DFT results

At the LDA level, SrPtGa6 (space group P4/mmm) shows a density of states within about 0.2 eV of the Fermi level of 0.295 states/eV per atom. At the HSE06+D3(BJ) level, Ti2VS4Te2 (space group P3m1) (same cell size and shape as W2VS4Te2) shows a largest spin moment on one atom of 1.062 μB. At the LDA level, Ti2Se3Te (space group P-6m2) (+1.2% uniaxial strain along [0001]) shows a theoretical band gap of 0.00 eV. At the LDA level, Fe6C3N2 (space group R-3m) (at 6 GPa) shows a density of states within about 0.4 eV of the Fermi level of 0.765 states/eV per atom. According to r2SCAN+SOC, Ag3Pd3InSb (space group Imm2) (+1.2% equibiaxial strain in (010)) has a density of states within about 0.2 eV of the Fermi level of 0.357 states/eV per atom. At the LAK level, Ag2CuPO4 (space group P1) (ε_[001] = -1.6%, uniaxial) shows a hole mass (harmonic mean over directions) of 2.830 m_e. At the HSE12s level, a sheet of Mo2S2SeTe (+0.8% biaxial strain in its plane) (remark: doubtful) shows an ionization potential of 6.11 eV. At the revTPSS level, BaAl2NbO6 (space group I-42m) shows a density of states within about 0.2 eV of the Fermi level of 0.530 states/eV per atom. At the r2SCAN level, Zr3AlO (space group Cmcm) shows a volume of 17.2 Å³/atom. At the PBEsol level, LiCu2F6 (space group P321) (remark: doubtful) shows a formation energy of -1.75 eV/atom. At the PBEsol level, Eu3SnZnTe5 (space group R3m) (at 1 GPa) (remark: doubtful) shows a density of states within about 0.2 eV of the Fermi level of 1.248 states/eV per atom. At the PBEsol level, KNaCdSnS4 (space group C2) (remark: doubtful: the cells may differ in a second way, such as a distortion that only some of them made, so their differences needn't come from the stated change) shows an energy relative to the I-4 order with 100% unlike pairs of 64.72 meV/atom. At the r2SCAN level, ramsdellite TiO2 (space group Pnma) (ε_[010] = +1.5%, uniaxial) shows a volume of 11.4 Å³/atom. Experimentally, unstrained TiO2 (Pnma) has a volume of 11.43 Å³/atom (diffraction). At the PBEsol+D3 level, COTe (space group R3m) (at 2 GPa) shows an electron effective mass of 0.74 m_e. At the LDA level, Sr3Ta2TiO9 (space group P-3m1) shows a volume of 12.3 Å³/atom. At the r2SCAN level, V4Cr (space group R-3m) (ε_[0001] = -3%, uniaxial) shows a volume of 12.8 Å³/atom. At the r2SCAN+D3(BJ) level, C6H2B2Cl2Se4 (space group P-1) shows a theoretical smallest direct gap of 3.231 eV. According to PBEsol, MnFe2MgN (space group P4/mmm) has a bulk modulus of 198 GPa. At the r2SCAN level, RuZrVN2 (space group R3m) shows a volume of 12.0 Å³/atom. At the PBEsol level, ScCo2Ga4 (space group R-3m) shows a volume of 14.3 Å³/atom. At the SCAN+rVV10 level, C14H18Ag2Cl4As2 (space group C2/m) shows a density of states within about 0.4 eV of the Fermi level of 0.074 states/eV per atom. According to PBEsol, FeCo3Al2 (space group P4/mmm) (remark: doubtful) has a spin polarisation near the Fermi level of 20.93 %. At the r2SCAN level, Al5N3O3 (space group Pmm2) (remark: doubtful) shows a hole mass (harmonic mean over directions) of 2.470 m_e. According to PBEsol, Mg2In3 (space group R-3m) has a bulk modulus of 45 GPa. At the r2SCAN level, AuRh7 (space group Fm-3m) (ε_[110] = -1.2%, uniaxial) shows a density of 13.51 g/cm³, a mean distance to the nearest neighbour of 2.684 Å, a shortest distance from Rh to its first shell of neighbours of 2.684 Å, a longest distance from Rh to its first shell of neighbours of 2.720 Å and a mean transverse strain of 0.341 %. At the LAK level, AgC2N3 (space group Cmcm) (+1% uniaxial strain along [001]) shows an electron effective mass of 0.44 m_e. According to LDA, HfSc2Zn3 (space group P4/mmm) has a volume of 16.8 Å³/atom. At the LDA level, Mo2CrMn3 (space group R-3m) shows a density of states within about 0.2 eV of the Fermi level of 1.459 states/eV per atom. According to HSE06+D3, C3H5N9 (space group P-1) has a theoretical smallest direct gap of 4.794 eV. At the HSE06 level, Cs2Ag3I2Br3 (space group C2/m) shows a formation energy of -1.07 eV/atom. According to mBEEF, RbAg2TlSe2 (space group Pmma) has a theoretical band gap of 0.58 eV. According to SevenNet-0 (machine-learned potential), Ti2GaC MAX phase (space group P63/mmc) (-1.5% biaxial strain in the (11-20) plane) has a volume of 13.6 Å³/atom.